At the TASK level, barium manganese arsenide (BaMn₂As₂) (space group #139) (at the r2SCAN geometry) shows a theoretical minimum vertical gap between the valence and conduction bands of 1.38 eV.

Experiment gives InSb (F-43m) a formation enthalpy of -30.5 kJ/mol (cubic, 298 K). According to r²SCAN, indium antimonide (InSb) has a formation enthalpy of -0.25 eV per atom.

At the GGA-PBE level, AlV4S8 (space group F-43m) shows a net spin moment of 0.08 μ_B/atom.

In experiments on BaCrO4 (Pnma), the band gap is 2.6 eV. At the vdW-DF3-opt2 level, hashemite (barium chromate) shows a theoretical minimum vertical gap between the valence and conduction bands of 2.86 eV.

At the PBE+D3 level, L21 Ru₂MnGa shows a formation enthalpy of -0.27 eV per atom.

According to r2SCAN, harmonic, cubic barium zirconate (space group #221) has an ω_max(Γ) with LO-TO splitting of 691 cm^-1.

At the GGA-PBEsol level, BaHo₂ZnO₅ (space group #62) (remark: of the electrons alone, at long wavelengths) shows an optical refractive index of 2.15 and a Δn of 0.0240.

Experimentally, HoMnO3 (P63cm) has a = 6.141, c = 11.434 Å (X-ray diffraction). According to GGA-PBEsol, holmium manganite (HoMnO₃) (space group #185) has an a of 6.026 Å and a length of lattice vector c of 11.381 Å.

At the r²SCAN level, C14 ScMn2 (space group P63/mmc) shows a formation enthalpy of -0.13 eV per atom.

In the lab, ZnSb2O6 (P42/mnm) shows a = 4.67, c = 9.26 Å (trirutile). According to GGA-PBE, ZnSb2O6 (space group P42/mnm) has an a of 4.754 Å and a length of lattice vector c of 9.416 Å.

Experiment gives Ti3SiC2 (P63/mmc) a volume of 12.06 Å³/atom (diffraction). According to HSE06+D3, Ti3SiC2 (space group P63/mmc) has a cell volume per atom of 11.3 Å³/atom.

Measurements on Cu3SbSe4 (I-42m) find a = 5.654 Å. According to HSE06+D3, Cu₃SbSe₄ (space group #121) has an a of 5.586 Å and a length of lattice vector c of 11.151 Å.

According to vdW-DF-cx, trirutile cobalt antimonate (remark: in its own antiferromagnetic order) has a net spin moment of 0.00 μ_B/atom.

At the r2SCAN+D3 level, alpha-Bi₂O₂(SeO₃) shows an optical permittivity ε_opt of 4.75.

At the r²SCAN level, B2 HfRh shows an energy of cohesion of 6.82 eV per atom.

Experimentally, ZrRu (Pm-3m) has a volume of 17.16 Å³/atom (diffraction). At the r2SCAN+rVV10 level, B2 ZrRu (space group #221) shows a cell volume per atom of 17.2 Å³/atom.

Experiment gives VN (Fm-3m) a Debye temperature of 527 K (NaCl type, 298 K, diffraction, X-ray Debye-Waller factors). At the r2SCAN0 level, rock-salt VN (space group Fm-3m) shows a Debye temperature (Θ_D) of 941 K.

At the revPBE level, scheelite-type potassium periodate shows an optical permittivity ε_opt of 2.41.

In the lab, SrTa2O6 (Pnma) shows a band gap of 4.4 eV (orthorhombic). According to PBEsol-1/2, alpha-strontium metatantalate (at the r2SCAN geometry) has a theoretical minimum vertical gap between the valence and conduction bands of 5.19 eV.

According to r2SCANh, Gd(NO₃)(OH)₂ (space group #4) has a theoretical band-gap energy of 5.27 eV.

As measured, RbBH4 (Fm-3m) has a formation enthalpy of -246 kJ/mol (298 K). At the MS2 level, cubic rubidium borohydride (space group #216) shows a formation enthalpy of -0.48 eV per atom.

According to PBE+D3, K3Ta2AsSe11 (space group Cc) has a formation enthalpy of -0.71 eV per atom.

Experimentally, Rb3Sb2Br9 (P-3m1) has a volume of 37.89 Å³/atom (diffraction). At the HSEsol level, Rb₃Sb₂Br₉ (space group #164) shows a cell volume per atom of 36.0 Å³/atom.

Experimentally, CsSc(SeO3)2 (Pnma) has a volume of 17.12 Å³/atom (298 K, diffraction). According to HSE06+D3, CsSc(SeO₃)₂ (space group #62) has a cell volume per atom of 16.7 Å³/atom.

Experiment gives CaMg(CO3)2 (R-3) a formation enthalpy of -2324 kJ/mol (powder, 298.15 K, HCl solution calorimetry). At the GGA-PBEsol level, dolomite CaMg(CO3)2 (space group R-3) shows a formation enthalpy of -2.24 eV per atom.

According to r2SCAN0, CaTiSiO5 (space group C2/c) has a theoretical minimum vertical gap between the valence and conduction bands of 5.97 eV.

Experiment gives CsCl (Pm-3m) a volume of 34.84 Å³/atom (diffraction). According to AFQMC, α-CsCl (space group Pm-3m) (on the r2SCAN+rVV10 structure) (remark: in a supercell of 4 atoms, carried to the infinite crystal by the RPA) has a cell volume per atom of 33.8 Å³/atom.

At the rVV10 level, CASN (CaAlSiN₃) (space group #9) shows a formation enthalpy of -1.40 eV per atom.

When CuSe3Br (Pmna) is measured, a = 14.363, b = 4.488, c = 7.696 Å (diffraction, on the paper's own axes). According to r2SCAN+D3, CuSe3Br (space group Pmna) has an a of 14.332 Å, a b-axis length of 4.587 Å and a length of lattice vector c of 7.597 Å.

According to LDA, brownmillerite dicalcium ferrite has a single-crystal elastic constant C33 of 205 GPa, a single-crystal elastic constant C44 of 69.0 GPa and a single-crystal elastic constant C66 of 65.2 GPa.

At the B3LYP level, europium(III) tungstate (Eu₂W₃O₁₂) (space group #15) shows a theoretical minimum vertical gap between the valence and conduction bands of 3.08 eV.

Experimentally, Bi (R-3m) has a = 4.54, c = 11.84 Å (A7 (arsenic type), R-3m). At the SCAN level, α-bismuth shows an a of 4.550 Å and a length of lattice vector c of 11.621 Å.